- LuCoSb in F-43m: r²SCAN largest local moment 1.10 μB, saturation magnetic polarisation J_s 0.00 T, abs((N_↑ − N_↓)/(N_↑ + N_↓)) at E_F 0.0 %, energy of the lowest non-ferromagnetic order relative to the ferromagnetic state -10 meV per magnetic atom
- YAsOSe2 in P21/m: GW (G0W0@r2SCAN) calculated band gap 0.56 eV
- Cl6LiMnRu in C2: r2SCAN+U+rVV10 V/N 21.4 A^3/atom
- K2Na3Cd5O5F5 in P4mm: evGW0 from PBE minimum vertical QP gap in eigenvalue-only self-consistent GW with fixed W (evGW0) 2.43 eV
- stetindite (CeO4Si): GGA-PBE shear modulus G 56 GPa, E 150 GPa
- La2NiVO6 in P-1: r2SCAN+U net magnetic moment μ 0.00 Bohr magnetons per atom
- AgAuCd2 in Fm-3m: r²SCAN V/N 18.7 A^3/atom [observed: volume = 18.35 Å³/atom (diffraction)]
- CoLi4N2Ni in P6/mmm: r²SCAN net magnetic moment μ 0.00 Bohr magnetons per atom